| formula | symmetry | case | method | remark | result | experimental value |
|---|---|---|---|---|---|---|
| PtSe | P63/mmc | - | DFT-PBEsol | - | density 12.43 g/cm³; mean distance to the nearest neighbour 2.649 Å; lattice constant a 3.923 Å; lattice constant c 5.496 Å; shortest distance from Pt to another atom 2.649 Å | - |
| SnGeS3Se | Ima2 | - | PBE0 | - | calculated smallest direct gap 1.744 eV | - |
| CuPt-ordered InGaAs2 | R3m | - | MACE-MPA-0 (machine-learned potential) | - | shear modulus (Hill average) 22.91 GPa; Young's modulus (Hill average) 60.10 GPa; energy relative to the Cm structure 12.90 meV/atom; Poisson's ratio (Hill average) 0.312; Vickers hardness (empirical estimate) 3.459 GPa; longitudinal speed of sound in a polycrystal 4.023 km/s | - |
| MgHF | F-43m | - | DFT-PBEsol | - | static permittivity 11.0 | - |
| AgMnP$_2$O$_7$ | P2$_1$ | - | DFT (r2SCAN) | - | largest spin moment on one atom 3.820 μB | - |
| zinc selenide (ZnSe) | P4/nmm | - | r2SCAN+D3(BJ) | without LO-TO splitting | top optical phonon 246 cm⁻¹ | ZnSe (zinc blende, F-43m): highest zone-centre phonon 205 cm⁻¹ (powder, 300 K, Raman scattering) |
| BaAg2S2 | P-3m1 | - | PET-OMAD-S+D3(BJ) (machine-learned potential) | - | volume 21.9 Å³ per atom | volume 23.97 Å³/atom (diffraction) |
| In2Al3P5 | Imm2 | -1% biaxial strain in the (100) plane | PET-OMAD-S+D3(BJ) (machine-learned potential) | - | energy relative to the unstrained cell 2.073 meV/atom; mean in-plane stress, positive in tension -1.522 GPa | - |
| Ge$_3$Si | P-4m2 | +2% strain along the [001] axis, no transverse cell relaxation | DFT-PBE | - | energy relative to the unstrained cell 3.057 meV/atom; uniaxial stress, positive in tension 2.302 GPa | - |
| wurtzite boron phosphide | - | at 7.5 GPa | DFT (LDA) | - | change in volume -3.881 % | - |
| RuCo4Si10 | Immm | -0.75% biaxial strain in the (001) plane | DFT-PBE | - | lattice constant a 3.778 Å; lattice constant b 5.460 Å; lattice constant c 19.20 Å; density 5.179 g/cm³; mean distance to the nearest neighbour 2.325 Å; shortest distance from Co to its first shell of neighbours 2.312 Å | - |
| Nb-Ir-Co compound NbIrCo$_2$ | P4/mmm | - | MACE-MPA-0 (machine-learned potential) | - | bulk modulus 280 GPa | - |
| Ga$_2$InN$_3$ (gallium indium nitride) | P-3m1 | - | DFT (r2SCAN) | - | bulk modulus 219 GPa | - |
| InGa$_3$P$_2$As$_2$ | Pmm2 | (001) plane strained biaxially by +0.5% | DFT-PBEsol | - | longest distance from As to its first shell of neighbours 2.591 Å; strain normal to the (001) plane -0.478 % | - |
| hexagonal diamond Si | P63/mmc | -1.2% uniaxial strain along [1-100] | SCC-DFTB (tight binding) | - | volume 20.2 Å³ per atom | unstrained Si (Fd-3m): volume 20.02 Å³/atom (diffraction) |
| Ti-Co-Cu compound Ti$_2$CoCu | P4/mmm | (100) plane strained biaxially by +0.5% | DFT (LDA) | - | density of states within about 0.2 eV of the Fermi level 1.303 states/eV per atom; mean Fermi velocity 2.416 10⁵ m/s | - |
| TaW3S8 | Cm | - | GFN1-xTB (tight binding) | - | calculated band gap 0.00 eV | - |
| niobium dioxide (NbO$_2$) | I4$_1$/amd | at 3 GPa | PET-OMat-S (machine-learned potential) | - | volume 12.1 Å³ per atom | NbO2 (I41/a) at ambient pressure: volume 11.71 Å³/atom (diffraction) |
| HfMoN | Pmn21 | - | DFT-PBEsol | - | volume 13.2 Å³ per atom | - |
| yttrium niobate (YNbO$_4$) | P2/c | (010) biaxial strain, ε$_∥$ = +2%, ε$_⊥$ = 0 | DFT-PBEsol | - | static permittivity 19.1 | - |
| HfZrSi$_2$O$_8$ | I-4m2 | - | DFT (r2SCAN) | - | mean electron mass 2.07 electron masses | - |
| nickel chromate (NiCrO$_4$) | Cmcm | - | PBE0 | doubtful: the step to a band edge, which was taken from another method's bands, may not hold here | calculated band gap 2.53 eV | - |
| cadmium metasilicate (CdSiO$_3$) | Cm | - | DFT-PBEsol | - | calculated band gap 0.00 eV | CdSiO3 (P21/c): band gap 5.1 eV (powder, 10 K, synchrotron UV-VUV luminescence excitation edge) |
| galena (lead sulfide) | Fm-3m | - | r2SCAN+rVV10 | - | bulk modulus 63 GPa | bulk modulus 59.33 GPa (rock salt, single crystal, from stiffness constants) |
| boron arsenide (BAs) | P6$_3$mc | in the unit cell of BP | HSE06@PBE | - | calculated smallest direct gap 3.555 eV | unstrained BAs (zinc blende, F-43m): smallest direct gap 4.12 eV (300 K, spectroscopic ellipsometry) |
| Nb-W compound NbW$_6$ | Fmmm | ε_[100] = -2%, uniaxial | DFT-PBEsol | doubtful: the k-mesh, or the interpolation on it, may be too coarse | density of states within about 0.2 eV of the Fermi level 0.410 states/eV per atom | - |
| fluorite-type lanthanum dihydride | Fm-3m | - | PET-OMat-S (machine-learned potential) | - | shear modulus (Hill average) 31.36 GPa; Young's modulus (Hill average) 80.42 GPa; elastic constant C11 84.44 GPa; elastic constant C12 50.15 GPa; elastic constant C44 46.94 GPa; Poisson's ratio (Hill average) 0.282 | - |
| Rb2MgF4 | I4/mmm | on the lattice of K2MgF4 | DFT-PBEsol | - | bulk modulus 74 GPa | - |
| Ti₂MoCN₂ | No. 164 | +0.8% uniaxial strain along [1-100] | WC | - | density of states within about 0.4 eV of the Fermi level 0.408 states/eV per atom | - |
| GeBi$_2$SeTe$_3$ | - | nanosheet | WC | doubtful | electron affinity 4.99 eV | - |
| GdGa$_2$AlO$_6$ (gadolinium gallium aluminum oxide) | R3 | - | DFT-PBEsol | - | density 6.615 g/cm³; mean distance to the nearest neighbour 1.958 Å; lattice constant a 5.161 Å; lattice constant c 13.70 Å; mean distance from the Gd site to its 6 nearest neighbours 2.321 Å | - |
| Bi$_2$BrICl$_4$ | - | nanosheet | GLLB-SC | - | hole mass (harmonic mean over directions) 3.442 m_e | - |